| Crystal | Symmetry | System | Theory | Remark | Result | observed |
|---|---|---|---|---|---|---|
| Al<sub>3</sub>CoTaTi | Amm2 | - | WC | - | calculated VBM–CBM gap 0.00 eV | - |
| Au<sub>3</sub>NaS<sub>2</sub> | C2/m | - | HSE06@PBE | - | calculated smallest valence-to-conduction band gap at the same k-point 2.035 eV | - |
| ordered Sn<sub>0.5</sub>Ge<sub>0.25</sub>Si<sub>0.25</sub> | P3m1 | +1% uniaxial strain along [0001] | DFT-LDA | - | average DOS within approximately ±0.2 eV of the Fermi level 0.231 states/eV per atom; uniaxial stress σ (positive in tension) 1.029 GPa | - |
| NaSrIn3P4 | P-43m | +2% biaxial strain in the (001) plane | DFT (PBE) | doubtful: the gap is so narrow that the bands may be crossed or inverted | calculated VBM–CBM gap 0.12 eV | - |
| ordered Ge<sub>0.5</sub>Si<sub>2.5</sub>N<sub>4</sub> | Pm | -4.5% biaxial strain in the (001) plane, other dimensions held | GFN1-xTB (tight binding) | - | electron band mass 0.75 m_0 | - |
| ordered Sn<sub>0.75</sub>Ge<sub>0.25</sub>O | Cm | +1% uniaxial strain along [001] | HSE06@PBE | - | calculated smallest valence-to-conduction band gap at the same k-point 2.307 eV | - |
| Cu2O | Pn-3m | +1.5% uniaxial strain along [110] | DFT (PBEsol) | without LO-TO splitting | top zone-centre optical mode 664 cm^-1 | unstrained Cu2O (cuprite, Pn-3m): highest zone-centre phonon 605 cm⁻¹ (single crystal, infrared reflectance with Kramers-Kronig transformation) |
| Sn<sub>2</sub>PtLu | P4/mmm | - | DFT (PBE) | - | average DOS within approximately ±0.2 eV of the Fermi level 0.451 states/eV per atom; Fermi velocity averaged over the Fermi surface 7.055 10⁵ m/s | - |
| pyrite-type tin dioxide | - | at 4 GPa | HSE06@PBE | - | calculated VBM–CBM gap 2.37 eV | SnO2 (phase not stated) at ambient pressure: band gap 3.6 eV (macroscopic bulk) |
| ordered Ca<sub>0.5</sub>Ba<sub>0.5</sub>ZrO<sub>3</sub> | P4mm | - | SevenNet-l3i5 (machine-learned potential) | - | volume 15.1 A^3/atom | - |
| Ni<sub>6</sub>CoPt | R-3m | - | DFT (PBEsol) | - | average DOS within approximately ±0.2 eV of the Fermi level 1.576 states/eV per atom; spin polarization near the Fermi level -63.78 %; max. atomic spin moment m<sub>s</sub> 1.906 Bohr magnetons | - |
| Ga<sub>6</sub>P<sub>4</sub>SbAs | Pm | -3.6% biaxial strain in the (001) plane | DFT (PBEsol) | - | strain energy 33.20 meV per atom; average in-plane stress (σ<sub>xx</sub> + σ<sub>yy</sub>)/2 (tensile > 0) -7.021 GPa | - |
| GeSiCSn | Pmn2<sub>1</sub> | -2% uniaxial strain along [001] | MACE-MPA-0 (machine-learned potential) | - | strain energy 1.613 meV per atom; uniaxial stress σ (positive in tension) -1.349 GPa | - |
| ZnCd<sub>5</sub>S<sub>6</sub> | P3m1 | -1% biaxial strain in the (0001) plane | HSE06 hybrid DFT | - | calculated VBM–CBM gap 2.33 eV | - |
| NiCo<sub>3</sub>Si<sub>8</sub> | Pm-3m | at 8 GPa | DFT (PBE) | - | volume 12.4 A^3/atom | - |
| ordered AlAs<sub>0.5</sub>Sb<sub>0.5</sub> | P-4m2 | -2% uniaxial strain along [110] | DFT (PBE) | - | calculated smallest valence-to-conduction band gap at the same k-point 0.675 eV | - |